DFT-PBEsol run on TaCo3 (I4/mmm) finished: lattice constant a = 3.600 Å, lattice constant c = 7.265 Å, density = 12.62 g/cm³, mean distance to the nearest neighbour = 2.545 Å, mean distance from Ta to its 12 nearest neighbours = 2.553 Å [lab value: TaCo3 (α, Cu3Au type, Pm-3m): density = 12.25 g/cm³ (X-ray density, metastable phase, X-ray diffraction)]
DFT-r2SCAN run on SrRu2O6 (P-31m, No. 162), magnesium-for-strontium substitution, 12.5% Mg doping (remark: doubtful: the cells may differ in a second way, such as a distortion that only some of them made, so their differences needn't come from the stated change) finished: lattice constant a = 5.250 Å, lattice constant c = 5.084 Å, change in volume per atom = -0.604 %
DFT-r2SCAN run on HfSeTe (I-4m2, No. 119), antimony-for-selenium substitution, substitution level 1/8 finished: lattice constant a = 7.902 Å, lattice constant c = 11.32 Å, mean distance from the doped site to its 3 nearest neighbours = 2.899 Å, change in volume per atom = 0.009 %
DFT-r2SCAN run on La2Ni2GeAs (P-6m2), Sr substituting for La, 1 in 8 finished: lattice constant a = 4.138 Å, lattice constant c = 8.501 Å, mean distance from the doped site to its 12 nearest neighbours = 3.220 Å, change in volume per atom = 0.448 %
DFT-PBEsol run on CuFeSb (R3m, No. 160), cobalt-for-copper substitution (8-fold site), substitution level 1/8 finished: lattice constant a = 4.038 Å, lattice constant c = 19.73 Å, mean distance from the doped site to its 8 nearest neighbours = 2.634 Å, change in volume per atom = -1.715 %
DFT-r2SCAN run on permingeatite (Cu3SbSe4), tantalum-for-antimony substitution, substitution level 1/4 finished: lattice constant a = 5.650 Å, lattice constant c = 11.24 Å, mean distance from the doped site to its 4 nearest neighbours = 2.437 Å, change in volume per atom = -0.961 %
DFT-r2SCAN run on CoPSe (Pbca, No. 61) finished: lattice constant a = 5.576 Å, lattice constant b = 5.660 Å, lattice constant c = 11.19 Å, density = 6.352 g/cm³, mean distance to the nearest neighbour = 2.248 Å, shortest distance between two atoms = 2.209 Å [lab value: a = 5.548, b = 5.659, c = 11.185 Å (cell quoted from ICSD 624624, on the paper's own axes), density = 6.39 g/cm³ (pararammelsbergite type, 298 K, X-ray density)]
DFT-r2SCAN run on Y8Ge5S (I-4), Sb substituting for Ge (site 2 of 2), 1 in 10 finished: lattice constant a = 8.755 Å, lattice constant c = 8.967 Å, mean distance from the doped site to its 8 nearest neighbours = 3.138 Å, change in volume per atom = 1.629 %